Q: What does rVV10 give for an ultrathin sheet of Zr3TaTe8 (No. 166) (1-layer slab)?
A: The formation energy is -0.56 eV per atom.

Task: estimate the hybrid DFT (HSE06) result for molybdenum replacing niobium in TiNbWAl9 (No. 8) (substituted fraction x = 1/5).
Answer: near-Fermi-level density of states (DOS, window half-width ≈ 0.4 eV) 0.143 states/eV per atom

Q: What does DFT-PBEsol give for Hf2Zr3C2N3 (I4/mmm)?
A: The bulk modulus is 263 GPa.

Q: What does hybrid DFT (HSE06) give for manganese replacing ruthenium in La5Ru3Al2 (No. 199) (substituted fraction x = 1/12)?
A: The maximum spin magnetic moment on a single atom is 4.115 μ_B.

Task: estimate the hybrid DFT (HSE06) result for CsCNSe(010) (No. 62) (slab thickness = 12.7 Å).
Answer: theoretical lowest direct bandgap 4.736 eV

Task: estimate the DFT-PBEsol result for Na3Ba3As2Bi (No. 189).
Answer: formation energy -0.85 eV per atom

Q: What does hybrid DFT (HSE06) give for neutral iridium on the yttrium site in CaYIr4 (No. 216) (relative to the pure elements, supercell of 24 atoms) (remark: doubtful: it includes the strain energy of another functional's geometry)?
A: The ΔEf is 4.54 eV.

Task: estimate the DFT (r2SCAN) result for Pt3B2 (No. 167).
Answer: cell volume per atom 12.3 Å^3/atom

Q: What does EAM (force field) give for Fe4Ni(0001) (No. 166) (slab thickness = 10.0 Å)?
A: The γ_surf is 1.45 J/m².

Task: estimate the PBEsol+DMFT result for MnFeHfSi2(100) (No. 119) (slab thickness = 5.5 Å).
Answer: theoretical energy band gap 0.00 eV

Task: estimate the PBEsol+U result for DyFeSi (No. 129) (remark: doubtful: the run may have ended in a false, metastable or unconverged electronic or spin state).
Answer: cell volume per atom 17.8 Å^3/atom

Experiment gives bulk KTaN2 (Pbca) a band gap of 2.5 eV (powder, diffuse reflectance).
Q: What does r2SCAN+rVV10 give for KTaN2(110) (No. 122) (slab thickness = 6.1 Å)?
A: The theoretical lowest direct bandgap is 1.052 eV.

Task: estimate the AM05 result for W substituting for Al in B2 RuAl (Pm-3m) (1 in 16) (remark: doubtful: it includes the strain energy of another functional's geometry).
Answer: substitution energy E_sub 0.26 eV

Q: What does DFT-PBEsol give for a film, in (110) orientation, of Au4Si (~8 Å thick, outermost Au replaced by Cu)?
A: The avg. NN distance rNN is 2.387 Å, the geometric thickness (center to center of the outermost atoms) is 5.918 Å and the nearest-neighbor distance between a substituted site and the rest of the film is 2.324 Å.

When undoped YInO3 (P63cm) is measured, the band gap is 3.8 eV (powder, diffuse reflectance edge).
Q: What does B1WC give for copper replacing indium in h-YInO3 (substituted fraction x = 1/6)?
A: The theoretical largest gap near EF is 2.046 eV and the theoretical HOMO-LUMO gap is 2.046 eV.

Task: estimate the HISS result for the (100) surface of KAg2VO4 (I-42m) (8.7 Å film).
Answer: E_vac − E_VBM 6.68 eV

Q: What does DFT (r2SCAN) give for Sc2Ir6B(111) (No. 225) (slab thickness = 4.6 Å)?
A: The work function φ is 4.87 eV.

Task: estimate the r2SCAN50 result for oxygen replacing sulfur (site 3 of 3) in wurtzite-stannite Cu2ZnSnS4 (substituted fraction x = 1/16) (remark: doubtful).
Answer: theoretical largest gap near EF 3.846 eV

In experiments on undoped ZnSnO3 (R-3), the band gap is 3.7 eV (powder, optical absorption).
Task: estimate the hybrid DFT (HSE06) result for tantalum replacing zinc in ilmenite ZnSnO3 (substituted fraction x = 1/8).
Answer: theoretical largest gap near EF 1.837 eV and theoretical HOMO-LUMO gap 0.000 eV

Experimentally, ZrS2 (P-3m1) has a band gap of 1.68 eV (n-type).
Task: estimate the HISS+SOC result for 1T-ZrS2 (No. 164).
Answer: theoretical energy band gap 2.04 eV

Task: estimate the PET-OMAD-S (machine-learned potential) result for silicon replacing gallium in Hf3Ta2Ga3 (No. 193) (substituted fraction x = 1/12).
Answer: substitution energy E_sub -0.99 eV

Task: estimate the DFT (r2SCAN) result for tungsten replacing plutonium in NaCl-type PuSe (substituted fraction x = 1/16).
Answer: near-Fermi-level density of states (DOS, window half-width ≈ 0.4 eV) 1.535 states/eV per atom, DOS spin polarization near EF 87.74 %, total magnetization of the cell 87.35 μ_B and maximum spin magnetic moment on a single atom 5.288 μ_B

Q: What does TM give for a (100) film of ZrS (about 9 Å thick, with Te for the outermost S)?
A: The work function φ is 3.91 eV.

Q: What does DD-PBE0 give for neutral interstitial indium in In2Ga2BAs5 (No. 8) (50-atom simulation cell) (remark: doubtful: a hybrid seldom loses a moment, so this one has probably kept a false state from its start)?
A: The theoretical largest gap near EF is 0.374 eV, the theoretical HOMO-LUMO gap is 0.000 eV, the total magnetization of the cell is 0.000 μ_B and the maximum spin magnetic moment on a single atom is 0.000 μ_B.